[r²SCAN] K6Si2O7 (P21/c): volume = 17 Å³/atom; vs experiment: volume = 17.05 Å³/atom (diffraction)
[PBEsol] Ta2NbW3 (Cmmm), +1% biaxial strain in the (001) plane: volume = 17 Å³/atom
[PBE] dhcp Pd: density of states within about 0.2 eV of the Fermi level = 2.275 states/eV per atom, mean Fermi velocity = 2.237 10⁵ m/s
[PBE+D3(BJ)] Hf2S3Se (P3m1): energy of formation = -1.4 eV/atom
[PBE] YN (Fm-3m), on the lattice of ScN: bulk modulus = 397 GPa
[optB88-vdW] Co2NiSi6 (P-3m1): density of states within about 0.2 eV of the Fermi level = 0.238 states/eV per atom
[PET-OMat-S (machine-learned potential)] hcp Co (P63/mmc) (remark: without LO-TO splitting): top optical phonon = 264 cm-1
[r²SCAN] Ni2Ge (P63/mmc): lattice constant a = 3.980 Å, lattice constant c = 5.035 Å, density = 9.135 g/cm³, mean distance to the nearest neighbour = 2.371 Å, shortest distance from Ni to its first shell of neighbours = 2.298 Å, longest distance from Ni to its first shell of neighbours = 2.620 Å; vs experiment: a = 3.95, c = 5.04 Å (NiAs type, composition may deviate from nominal)
[LDA] Mo2Al (Fm-3m): theoretical band gap = 0.0 eV
[r²SCAN] cubic Laves phase SrAl2: density of states within about 0.2 eV of the Fermi level = 0.471 states/eV per atom
[r²SCAN] high quartz (SiO2) (remark: doubtful: it includes the strain energy of another functional's geometry): energy of formation = -2.9 eV/atom; vs experiment: SiO2 (alpha, P3121): formation enthalpy = -3.1471 eV/atom (298 K)
[r²SCAN] NiCu2 (Fm-3m) (remark: without LO-TO splitting): top optical phonon = 266 cm-1
[SevenNet-l3i5 (machine-learned potential)] MnFe (Pm-3m): energy of formation = 0.1 eV/atom
[LDA] GaAlNP (P3m1), -2% equibiaxial strain in (0001): volume = 14 Å³/atom
[rev-vdW-DF2] hcp Sr (P63/mmc): volume = 55 Å³/atom; vs experiment: Sr (Fm-3m): volume = 56.32 Å³/atom (diffraction)
[PBE] Al2AsSb (P-4m2), +2% uniaxial strain along [110], other dimensions held: lowest optical phonon at the zone centre (negative if imaginary) = 82.38 cm⁻¹
[PBE] InGa2Al2As5 (Cm), +1% uniaxial strain parallel to [010]: lattice constant a = 13.65 Å, lattice constant b = 4.165 Å, lattice constant c = 10.09 Å, density = 4.550 g/cm³, mean distance to the nearest neighbour = 2.502 Å, shortest distance from As to its first shell of neighbours = 2.472 Å
[LDA] Au2O2Se (I4/mmm), at the lattice parameters of Bi2O2Se (remark: doubtful): density of states within about 0.2 eV of the Fermi level = 0.652 states/eV per atom
[PBE] Fe3Si (Pm-3m) (remark: without LO-TO splitting): top optical phonon = 335 cm-1
[PBE+U] Zn2BiVO6 (P-1): net moment = 0.0 μB/atom
[LDA] TlGaSSe (P-6m2) (remark: without LO-TO splitting): top optical phonon = 317 cm-1
[PBE] SnSeTe, sheet: work function = 5.4 eV
[PBEsol] InC (P63mc): lowest optical phonon at the zone centre (negative if imaginary) = 76.68 cm⁻¹
[MEAM (force field)] rock-salt AlN, -0.8% equibiaxial strain in (111): volume = 8 Å³/atom; vs experiment: unstrained AlN (P63mc): volume = 10.43 Å³/atom (diffraction)
[HSE06@PBE] GaAlO3 (Cm), -2% equibiaxial strain in (010): theoretical smallest direct gap = 5.060 eV; vs experiment: GaAlO3 (alloy, R-3c): band gap = 6.45 eV (film, XPS energy-loss onset)
[PBEsol] Ta2Ti2CN (Pm): density of states within about 0.2 eV of the Fermi level = 0.506 states/eV per atom
[PBEsol] In2CS (P3m1): volume = 21 Å³/atom
[PBEsol] Cs3Cu8Se6 (C2/m), -0.5% equibiaxial strain in (001): lattice constant a = 18.69 Å, lattice constant b = 3.956 Å, lattice constant c = 10.39 Å, density = 6.297 g/cm³, mean distance to the nearest neighbour = 2.585 Å, shortest distance from Cu to its first shell of neighbours = 2.357 Å; vs experiment: Cs3Cu8Se6 (C2/m): a = 19.076, b = 4.078, c = 10.449 Å (diffraction, on the paper's own axes)
[SevenNet-l3i5 (machine-learned potential)] HfGeO4 (I41/a), at 10 GPa: volume = 10 Å³/atom; vs experiment: HfGeO4 (I41/a) at ambient pressure: volume = 10.34 Å³/atom (diffraction)
[GW (G0W0@LDA)] WS2 (P63/mmc), -0.8% biaxial strain in the (0001) plane: theoretical band gap = 1.4 eV; vs experiment: unstrained WS2 (P63/mmc): band gap = 1.38 eV
[revTPSS] TaTiC2 (P-6m2): density of states within about 0.4 eV of the Fermi level = 0.452 states/eV per atom
[PBE] Ni2Cu3 (C2/m), +2.4% equibiaxial strain in (001) (remark: doubtful): density of states within about 0.2 eV of the Fermi level = 0.779 states/eV per atom